GGA-PBEsol gives nitrogen-site carbon (next to 6 Ta) in Ta2VN3 (P-6m2) (1 out of 12) a density of electronic states g(E) within roughly 0.4 eV on either side of the Fermi level of 0.270 states/eV per atom.
r²SCAN+D3(BJ) gives tellurium-site bromine (site 4 of 9) in InSb5Te9 (Cm) (dopant: Br, 11.1%) a calculated E_gap (HOMO-LUMO) of 0.000 eV.
LAK gives hafnium-site lanthanum in HfSnO4 (Pmn2_1) (1 out of 4) (remark: doubtful: the moment doesn't fit the electron count, so bands are partly filled on this k-mesh) a net spin magnetisation per cell of 0.665 Bohr magnetons and a largest local magnetic moment (spin contribution) of 0.108 Bohr magnetons.
Experiment gives In2O3 (Ia-3) an electron affinity of 4.5 eV. r²SCAN+rVV10 predicts that a (11-20)-oriented rhombohedral indium(III) oxide surface (11.0 Å thick film) has a conduction band minimum below the vacuum level of 5.83 eV.
LDA predicts that a (110)-oriented Rh2ZnGe surface (P4/mmm) (4.2 Å thick film) has a density of electronic states g(E) within roughly 0.2 eV on either side of the Fermi level of 0.690 states/eV per atom.
r²SCAN predicts that the (100) surface of Li2TlMnBr6 (P-1) (10.4 Å film) (remark: doubtful: the cells may differ in a second way, such as a distortion that only some of them made, so their differences needn't come from the stated change) has a calculated band-gap energy of 0.46 eV.
TM gives nickel-site zinc (next to 9 Ni and 3 Sn) in Ni5Sn (R32) (1 out of 20) (remark: doubtful: it includes the strain energy of another functional's geometry) a substitution energy E_sub of -0.14 eV.
r²SCAN+D3(BJ)-ATM predicts that a neutral vacant silver site in BeAgVO4 (I-4) (supercell of 35 atoms) has a net spin magnetisation per cell of 1 Bohr magnetons and a largest local magnetic moment (spin contribution) of 0.143 Bohr magnetons.
WC gives zirconium-site hafnium in ZrGaAl2 (P4/mmm) (1 out of 8) (remark: doubtful: it includes the strain energy of another functional's geometry) a substitution energy E_sub of 0.39 eV.
HSE gives the (100) surface of YFeF6 (C2/m) (5.2 Å film) a conduction band minimum below the vacuum level of 6.02 eV.
HISS gives LaCu2GeSi (I4mm) a density of electronic states g(E) within roughly 0.4 eV on either side of the Fermi level of 0.216 states/eV per atom.
GGA-PBEsol gives ScNiC2 (P4/nmm) a formation energy of -0.37 eV/atom.
PET-OMAD-S+D3(BJ) (machine-learned potential) predicts that InSbSe (Pm) has a min. optical phonon freq. at Γ (imag. as negative) of 32.54 cm^-1.
LDA gives TaSe3 (P21/m) a density of electronic states g(E) within roughly 0.4 eV on either side of the Fermi level of 0.205 states/eV per atom.
PET-OMat-S (machine-learned potential) gives YbAgIn2 (Cmcm) a Debye temperature (elastic) of 192.5 K.
HSE gives the (311) facet of blue gold (AuIn2) (7.9 Å thick film) a density of electronic states g(E) within roughly 0.2 eV on either side of the Fermi level of 0.396 states/eV per atom.
GGA-PBEsol predicts that iodine-site sulfur in SrHOI (P6_3mc) (1 out of 8) (remark: doubtful: the moment doesn't fit the electron count, so bands are partly filled on this k-mesh) has a net spin magnetisation per cell of 0.898 Bohr magnetons and a largest local magnetic moment (spin contribution) of 0.616 Bohr magnetons.
HSE predicts that a (11-20)-oriented CsKCd2Sb2 surface (P-3m1) (7.2 Å thick film) has a calculated lowest direct bandgap of 1.060 eV.
HSE gives VPd5As (P4/mmm) a density of electronic states g(E) within roughly 0.4 eV on either side of the Fermi level of 0.251 states/eV per atom, a spin polarization near E_F of 34.32 % and a largest local magnetic moment (spin contribution) of 2.022 Bohr magnetons.
HSE gives silicon-site selenium in BaSi2 (barium disilicide) (P4_332) (1 out of 32) (remark: doubtful: it includes the strain energy of another functional's geometry) a substitution energy E_sub of -0.48 eV.
GGA-PBEsol gives a (001)-oriented Y5GeTe4 surface (I4/m) (6.0 Å thick film) an E_vac − E_F of 3.46 eV.
r²SCAN predicts that a (11-20)-oriented Sc6TeO12 surface (R-3) (9.2 Å thick film) has a surface energy of 1.44 J/m².
LDA gives a (10-10)-oriented ScAgSe2 surface (P-3m1) (10.0 Å thick film) a conduction band minimum below the vacuum level of 4.87 eV.
HSE gives a (110)-oriented NbPd2 surface (I4/mmm) (11.8 Å thick film) a calculated band-gap energy of 0.00 eV.
r²SCAN predicts that a neutral vacant lutetium site in Lu2O2Se (lutetium oxyselenide) (P6_3/mmc) (supercell of 30 atoms) has an average outward displacement of the defect's nearest neighbors of 0.251 Å and a greatest distance moved by any host atom of 0.279 Å.
HSE predicts that a (11-20)-oriented HgZn3S4 surface (P3m1) (3.9 Å thick film) has a conduction band minimum below the vacuum level of 3.28 eV.
LDA gives bismuth-site tellurium (site 1 of 2) in BiS2 (bismuth disulfide) (C2/m) (1 out of 12) (remark: doubtful: it includes the strain energy of another functional's geometry) a substitution energy E_sub of 1.55 eV.
r²SCAN+D3(BJ) predicts that YZr5Ti6Ir6 (P-1) (far configuration) has a density of electronic states g(E) within roughly 0.4 eV on either side of the Fermi level of 0.735 states/eV per atom.
When MgV2O4 (tetragonally distorted spinel, I-4m2) is measured, the ordered moment is 0.47 μB (for V, neutron diffraction). MS-PBEl gives MgV2O4 (Imma) a density of electronic states g(E) within roughly 0.4 eV on either side of the Fermi level of 0.305 states/eV per atom, a spin polarization near E_F of 99.99 % and a largest local magnetic moment (spin contribution) of 2.030 Bohr magnetons.
PET-OMAD-S (machine-learned potential) predicts that Pd6AgZn2 (Fmmm) has an atomic volume of 14.4 Å³ per atom.
r²SCAN predicts that Ni substituting for Ca in CaF2 (Fm-3m) (1 in 8) has a unit-cell parameter a of 5.381 Å and a change in cell volume per atom of -3.158 %.
r²SCAN+SOC gives the (001) surface of Ag4TeO5 (I4/m) (3.9 Å film) a conduction band minimum below the vacuum level of 5.26 eV.